monoclinic Fe$_2$CoNi$_3$ (space group P2/m), on the lattice of Fe2CoPt3 / HSE12s / density of states within about 0.2 eV of the Fermi energy 0.275 states/eV per atom / spin polarization ratio near the Fermi energy -16.11 % / maximum site-projected spin moment 3.565 μ_B
rhombohedral KBa$_2$TlI$_6$ (space group R3) / r²SCAN (remark: without LO-TO splitting) / highest phonon wavenumber at q = 0 (without LO–TO splitting) 105 1/cm
monoclinic MgYCuAsP (space group Cm) / r²SCAN+D3(BJ)-ATM / V/N 19.5 Å³/atom
KLiMgTe2 (space group I-4m2) / HSE / calculated electronic band gap 3.00 eV
monoclinic ZnTe (space group C2/m) / PET-OMat-S+D3(BJ) (machine-learned potential) / V/N 27.0 Å³/atom; vs measured: ZnTe (F-43m): volume 28.22 Å³/atom (diffraction)
tetragonal MgCdGe$_2$As$_4$ (space group I-4), -1% uniaxial strain along [100] / PBE0 (remark: without LO-TO splitting) / highest phonon wavenumber at q = 0 (without LO–TO splitting) 298 1/cm
CdSnS2 (space group R-3m) / PET-OMat-S (machine-learned potential) / V/N 22.9 Å³/atom
B2 CoGa (space group Pm-3m), +2% uniaxial strain along [001] / PBEsol+DMFT / max. long-lived d moment (PM state) 0.210 μ_B / largest equal-time local magnetic moment of any d shell 1.371 μ_B / quasiparticle mass renormalisation 1.519
cubic HfZr$_3$N (space group Pm-3m) / GGA-PBEsol / lowest q = 0 optical phonon frequency ν$_{opt}$ (minus sign if imaginary) 142.0 1/cm / λ$_e$-ph 0.496 / mean free path l$_e$ of conduction electrons at room temperature 4.252 nm
tetragonal IrNiSn$_4$ (space group P4/mmm) / HSE / elastic modulus C$_{33}$ 175.9 GPa / elastic modulus C$_{44}$ 35.75 GPa / Poisson's ratio (Hill) 0.351 / aggregate compressional wave velocity V$_P$ 4.068 km/s / S-wave velocity of the polycrystalline material 1.950 km/s / θ$_D$ from elastic constants 238.3 K
orthorhombic Ag$_2$HgSiS$_2$Se$_2$ (space group Fmm2) / HSE / D$_{calc}$ 5.690 g/cc / mean nearest-neighbour distance 2.339 Å / cell parameter a 8.007 Å / unit cell dimension b 8.172 Å / c 11.89 Å / Hg-site bond length averaged over the 4 nearest neighbours 2.657 Å
tetragonal Pt$_2$HfGe$_2$ (space group I4/mmm) / GGA-PBEsol (remark: without LO-TO splitting) / highest phonon wavenumber at q = 0 (without LO–TO splitting) 338 1/cm
K6OTe2 (space group P-3m1) / TASK / CBM effective mass 0.43 m₀
orthorhombic CdZnHg$_2$STe$_3$ (space group Amm2), -2.4% biaxial strain in the (001) plane / PET-OMat-S (machine-learned potential) / V/N 31.6 Å³/atom
tetragonal MgZn$_2$S$_2$Se (space group I-4m2), +2.25% shear strain between [110] and [001] / GGA-PBEsol / lowest q = 0 optical phonon frequency ν$_{opt}$ (minus sign if imaginary) 69.80 1/cm / Tr(κ$_L$)/3 at room temperature 11.98 W m-1 K-1 / phonon thermal conductivity κ$_{ph}$ in the plane normal to c at room temperature 13.34 W m-1 K-1 / average lattice thermal conductivity of the isotopically pure crystal at room temperature 12.36 W m-1 K-1
spinel Ni$_2$GeO$_4$, +2% biaxial strain in the (001) plane, other dimensions held / r²SCAN / magnetic moment per atom 0.57 Bohr magnetons per atom
hexagonal Ti$_2$ZnAl$_3$ (space group P6$_3$/mmc), on the lattice of Sc2ZnAl3 / r²SCAN / calculated electronic band gap 0.00 eV
monoclinic Cs$_3$K$_3$BrCl$_2$I$_3$ (space group Cm) / PET-OMAD-S (machine-learned potential) / V/N 42.5 Å³/atom
tetragonal Zn$_2$LaSi$_2$ (space group P4/mmm), on the lattice of Mg2LaSi2 / GGA-PBEsol / room-temperature resistivity 40.2 micro-ohm cm
monoclinic Cd$_2$Ge$_2$PSbAs$_2$ (space group C2) / HSE / direction-averaged hole mass m$_h$ (harmonic mean) 0.088 m₀
monoclinic WO$_3$ (space group P2$_1$/c), +3% uniaxial strain along [010] / r²SCAN (remark: doubtful: the cells may differ in a second way, such as a distortion that only some of them made, so their differences needn't come from the stated change; without LO-TO splitting) / highest phonon wavenumber at q = 0 (without LO–TO splitting) 1076 1/cm
tetragonal Cd$_2$Hg$_2$ZnS$_5$ (space group I-4m2), -1.5% biaxial strain in the (001) plane, other dimensions held / PET-OMat-S (machine-learned potential) / lowest q = 0 optical phonon frequency ν$_{opt}$ (minus sign if imaginary) 26.51 1/cm
CsCl-type FeSi, at 12 GPa / LDA / V/N 9.5 Å³/atom
tetragonal Rb$_2$ZnO$_2$ (space group I4/mmm) / LDA / V/N 21.1 Å³/atom; vs measured: Rb2ZnO2 (P21/c): volume 21.15 Å³/atom (diffraction)